Simulation summary

[DFT-PBE] Ti2SeS [Imm2], (100) surface, 6.7 Å film: avg. NN distance rNN = 2.467 angstrom, film thickness measured between the outermost atomic centers = 5.796 angstrom, closest atom–atom distance = 2.411 angstrom
[DFT (LDA)] MoVS2Se2 [P-6m2], sulfur-site iodine (I_S), 1/8 substitution: M_tot per cell = 0.001 μ_B, maximum spin magnetic moment on a single atom = 0.002 μ_B
[DFT-PBEsol] eta-MgZn2 [P63/mmc]: density of electronic states g(E) within roughly 0.4 eV on either side of the Fermi level = 0.249 states/eV per atom
[DFT-PBEsol] In2PBi [R3m], (11-20) surface, 4.4 Å film: ionization energy = 4.87 eV
[DFT-PBE] ordered Ge0.7Si0.3 [R3m]: lattice constant a = 4.013 angstrom, unit-cell edge length c = 49.08 angstrom
[DFT-PBEsol] SrPd2As2 [I4/mmm]: density of electronic states g(E) within roughly 0.4 eV on either side of the Fermi level = 0.454 states/eV per atom
[DFT-r2SCAN] wurtzite LiBr, lithium-site copper (Cu_Li), 1/18 substitution: theoretical largest eigenvalue gap in the neighborhood of the Fermi level = 3.417 eV, theoretical HOMO-LUMO gap = 3.417 eV [experimental value: undoped LiBr (Fm-3m): band gap 7.9 eV]
[DFT-r2SCAN] orthorhombic NiGe [Pnma], (100) surface, 8.1 Å thick film: density of electronic states g(E) within roughly 0.2 eV on either side of the Fermi level = 0.549 states/eV per atom
[PW91] ε-Cu3Sb, (100) surface, 6.4 Å thick film: density of electronic states g(E) within roughly 0.2 eV on either side of the Fermi level = 0.239 states/eV per atom
[DFT-PBE] hexagonal perovskite RbNiCl3, neutral chlorine-site vacancy (V_Cl), 30-atom simulation cell: average displacement of first-nearest-neighbor atoms away from the defect site = 0.114 angstrom, maximum change in position of a host atom = 0.145 angstrom
[PET-OMAD-S (machine-learned potential)] ordered Sn0.5Si0.5O2 [P-421m], (100) surface, 9.1 Å thick film: surface energy = 1.08 J/m2
[DFT-r2SCAN] NbSiAs [P4/nmm]: lattice constant a = 3.503 angstrom, unit-cell edge length c = 7.916 angstrom [experimental value: a = 3.491, c = 7.899 Å]
[DFT-PBE] hexagonal diamond Si [P63/mmc]: lattice constant a = 3.851 angstrom, unit-cell edge length c = 6.363 angstrom, crystallographic density Dx = 2.283 g/cm3, avg. NN distance rNN = 2.363 angstrom, smallest separation between two non-hydrogen atoms = 2.363 angstrom [experimental value: a = 3.8, c = 6.28 Å (Si(IV), hexagonal hP4, 293 K, metastable phase); Si (α): density 2.33 g/cm³ (298 K)]
[rSCAN] hcp Rh, (0001) surface, 15.2 Å thick film (remark: doubtful: it includes the strain energy of another functional's geometry): surface energy = 2.12 J/m2
[DFT-HSE06] Y3InN4 [R-3m], +1.2% biaxial epitaxial strain on (0001), i.e. {111} referred to the cubic parent cell: theoretical largest eigenvalue gap in the neighborhood of the Fermi level = 1.933 eV, theoretical HOMO-LUMO gap = 1.933 eV
[DFT-PBE] MoNiSi, (110) thin film, thickness ≈ 10 Å, indices referred to the ordered cell, Nb substituted for the outermost Mo: work function Φ = 4.40 eV
[PBE+D3(BJ)] stibioclaudetite (SbAsO3) [P21/c]: theoretical electronic band gap = 3.23 eV
[MACE-MPA-0 (machine-learned potential)] Al6AsPN4 [Cm]: V/N = 13.5 A^3/atom
[PBE+D3(BJ)] ordered InSe0.75S0.25 [Pmn21]: orientationally averaged effective hole mass (harmonic average) = 0.160 m_e
[DFT-PBEsol] Ti3NbCo8 [P-4m2], neutral titanium-site vacancy (V_Ti) (next to 12 Co, 2 Nb and 2 Ti), 24-atom simulation cell: average displacement of first-nearest-neighbor atoms away from the defect site = -0.033 angstrom, maximum change in position of a host atom = 0.268 angstrom
[DFT-PBEsol] Mo3S4Se2, sheet: CBM depth below vacuum = 4.01 eV
[DFT-PBEsol] ordered PbS0.5Te0.5 [Cm]: V/N = 29.4 A^3/atom
[rVV10] MoTe4Br [P-1], nanosheet, number of layers: 1: ionization energy = 5.33 eV
[DFT-PBE] wurtzite ZnO, (10-10) surface, 11.4 Å thick film: avg. NN distance rNN = 1.947 angstrom, film thickness measured between the outermost atomic centers = 9.487 angstrom, closest atom–atom distance = 1.870 angstrom